Simulation summary

| compound | symmetry | case | method | volume [Å³ per atom] | expt. |
|---|---|---|---|---|---|
| rhombohedral Zr₃V₃N₄ | R32 | - | SG4 | 12 | - |
| rhombohedral CsNO₃ | R32 | - | r2SCAN0 | 23 | CsNO3 (P31): volume 18.00 Å³/atom (diffraction) |
| tetragonal BSi₂As | I4̄2d | (001) in-plane biaxial strain of -0.75% | PET-MAD-S 1.6+D3(BJ) (machine-learned potential) | 16 | - |
| MgPb2SSe2 | P-3m1 | - | r2SCAN | 26 | - |
| Sc2SbS | C2/m | - | PET-MAD-S 1.6 (machine-learned potential) | 21 | - |
| hexagonal KInGe | P6̄m2 | - | r2SCAN+rVV10 | 32 | - |
| Sn2ZnN | P63/mmc | - | CHGNet 0.3.0 (machine-learned potential) | 18 | - |
| orthorhombic ZrMoN | Pmn2₁ | - | HISS | 13 | - |
| tetragonal Nb₂Ni | I4/mcm | - | SevenNet-0 (machine-learned potential) | 16 | - |
| tetragonal K₂TeBr₄I₂ | I4/m | - | r2SCAN+rVV10 | 35 | - |
| orthorhombic BaZn₂AlSi | Fmm2 | - | PET-OMat-S (machine-learned potential) | 22 | - |
| MgAg2SiS4 | Pmn21 | - | AM05 | 22 | - |
| orthorhombic Ca₂MgTe₂S | Immm | - | HSE06 | 28 | - |
| orthorhombic Ti₄CoPd | Cmmm | - | r2SCAN | 15 | - |
| rhombohedral CrMo₃Ru₂ | R3̄m | (112̄0) in-plane biaxial strain of +1.2% | HSE06 | 15 | - |
| B2 LaTl | - | - | PBEsol | 30 | volume 30.49 Å³/atom (diffraction) |